With SevenNet-l3i5 (machine-learned potential), we obtain for the barium hafnium titanium oxide Ba2HfTiO6 in No. 225 a formation energy per atom of -3.23 eV/atom. With GFN1-xTB (tight binding), we obtain for zincblende Si0.5Ge0.5 ((001) biaxial strain, ε∥ = +1%, ε⊥ = 0) a strain energy of 2.428 meV/atom and a mean in-plane normal stress in the tension-positive convention of 1.617 GPa. With r²SCAN, we obtain for CoCu intermetallic in No. 187 a density of states N(E) averaged over approximately EF ± 0.2 eV of 0.581 states/eV per atom, an average Fermi velocity of 4.892 10⁵ m/s, a spin polarization near the Fermi level of -53.82 % and a largest local magnetic moment (spin contribution) of 1.976 μB. Calculations on Be2Hf2AlSb in P-6m2 (-1.6% biaxial strain in the (0001) plane) with PET-OMAD-S (machine-learned potential) yield an average volume per atom of 15.9 Å^3/atom. Calculations on MgLi2 in Fd-3m with PBE yield a density of states N(E) averaged over approximately EF ± 0.2 eV of 0.536 states/eV per atom. Calculations on ordered In0.5Ga0.5Te in No. 23 with PBE yield a maximum first-shell Te–neighbour separation r_max of 2.851 Å. Calculations on the rubidium gallium fluoride RbGaF4 in No. 119 with PBE yield an average ε∞ of 1.946, a directionally averaged long-wavelength refractive index of 1.395 and a birefringence (ne − no) of 0.004. Calculations on ordered Cd0.2Hg0.8Te in No. 119 with LDA (VWN) yield a calculated electronic band gap of 0.00 eV. When Cd0.2Hg0.8Te (alloy, F-43m) is measured, the band gap is 0.16 eV (298 K, optical absorption). Calculations on Cd4As2S in No. 156 ((0001) in-plane biaxial strain of -2%) with PBEsol yield an average volume per atom of 27.8 Å^3/atom. With rVV10, we obtain for ordered GaTe0.5Se0.5 in No. 187 (at 4 gigapascals) (remark: without LO-TO splitting) a top zone-centre optical mode of 297 cm⁻¹. With r²SCAN, we obtain for CaN2 in I4/mmm (remark: without LO-TO splitting) a top zone-centre optical mode of 1587 cm⁻¹. Calculations on Al8Te2Se3S3 in P3m1 with r2SCAN+rVV10 yield a CBM effective mass of 0.65 mₑ. Calculations on the yttrium scandium nitride Y2Sc5N7 in No. 166 with LDA yield a formation energy per atom of -2.29 eV/atom. With PBEsol, we obtain for Y2PdInPb4 intermetallic in No. 123 a calculated electronic band gap of 0.00 eV. With PBEsol, we obtain for the magnesium nickel cobalt oxide MgNiCo4O8 in No. 216 an average volume per atom of 9.2 Å^3/atom. With LDA, we obtain for ordered Mg0.25Zn0.75O in No. 9 a CBM effective mass of 0.22 mₑ. Calculations on SrLi2Ga intermetallic in No. 166 with r²SCAN yield a formation energy per atom of -0.22 eV/atom. With rigid-ion Morse (force field), we obtain for cubic SrTiO3 in Pm-3m (+1% uniaxial strain along [110]) (remark: without LO-TO splitting) a top zone-centre optical mode of 691 cm⁻¹. As measured, unstrained SrTiO3 (cubic perovskite, Pm-3m) has a highest zone-centre phonon of 544 cm⁻¹ (single crystal, 300 K, infrared ellipsometry). Calculations on beta1-NiZn in No. 123 (-3% strain applied along the [100] axis) with PBEsol yield a c of 3.319 Å, a volumetric mass density of 9.034 g/cc, an average nearest-neighbor distance ⟨dNN⟩ of 2.488 Å, a d_min(Ni–first shell) of 2.488 Å, a maximum first-shell Ni–neighbour separation r_max of 2.655 Å and a mean transverse strain ε_trans of 1.135 %. In experiments on unstrained NiZn (β1, CuAu (L1_0) type, P4/mmm), a = 2.747, c = 3.19 Å (at 50 at.% Ni, X-ray diffraction). With SevenNet-l3i5 (machine-learned potential), we obtain for the cobalt nickel silicide Co2Ni3Si10 in No. 71 an average volume per atom of 13.0 Å^3/atom. Calculations on β-Ga2O3 in No. 12 (+1% strain applied along the [010] axis) with PBE yield a maximum first-shell Ga–neighbour separation r_max of 2.125 Å and a mean transverse strain ε_trans of -0.271 %. With vdW-DF2, we obtain for W2Mo2S7Se in No. 6 a calculated electronic band gap of 0.86 eV. Calculations on a sheet of Hf2ZrTi2S10 (-1% uniaxial strain in its plane, at right angles to a shortest lattice vector) with PBEsol yield an IP of 6.01 eV. With PBE+U, we obtain for the cesium manganese fluoride CsMn2F7 in No. 65 a formation energy per atom of -2.83 eV/atom. With PET-OMat-S (machine-learned potential), we obtain for PtCdPb in Imma an average volume per atom of 22.6 Å^3/atom. Calculations on the hafnium ruthenium platinum silicide HfRuPtSi2 in No. 119 with PBEsol yield a (ρλ)_c of 9.443 10⁻¹⁶ Ω m². Calculations on TiNbCu2 intermetallic in No. 99 with optB88-vdW (remark: doubtful: it includes the strain energy of another functional's geometry) yield a formation energy per atom of -0.01 eV/atom. Calculations on the tantalum niobium vanadium nitride Ta3Nb3V2N8 in No. 156 ((0001) in-plane biaxial strain of -1.6%) with MACE-MPA-0 (machine-learned potential) yield a strain energy of 11.51 meV/atom and a mean in-plane normal stress in the tension-positive convention of -11.30 GPa. With r²SCAN, we obtain for Zr3CN2 in No. 71 (strained +2.4% in shear between [001] and [010]) a density of states N(E) averaged over approximately EF ± 0.2 eV of 0.275 states/eV per atom, a strain energy of 3.518 meV/atom and a shear stress of 3.787 GPa. With EAM (force field), we obtain for W2Mo in P-3m1 (+3% biaxial strain in the (0001) plane, other dimensions held) (remark: without LO-TO splitting) a top zone-centre optical mode of 216 cm⁻¹. With PET-OMat-S (machine-learned potential), we obtain for the vanadium cobalt nickel silicide V3Co4NiSi4 in No. 6 (remark: without LO-TO splitting) a top zone-centre optical mode of 457 cm⁻¹. Calculations on B4P2AsSb in No. 25 (under uniaxial strain of +2% in the [001] direction, other dimensions fixed) with r²SCAN yield an average nearest-neighbor distance ⟨dNN⟩ of 2.043 Å, a d_min(P–first shell) of 2.002 Å and a maximum first-shell P–neighbour separation r_max of 2.035 Å.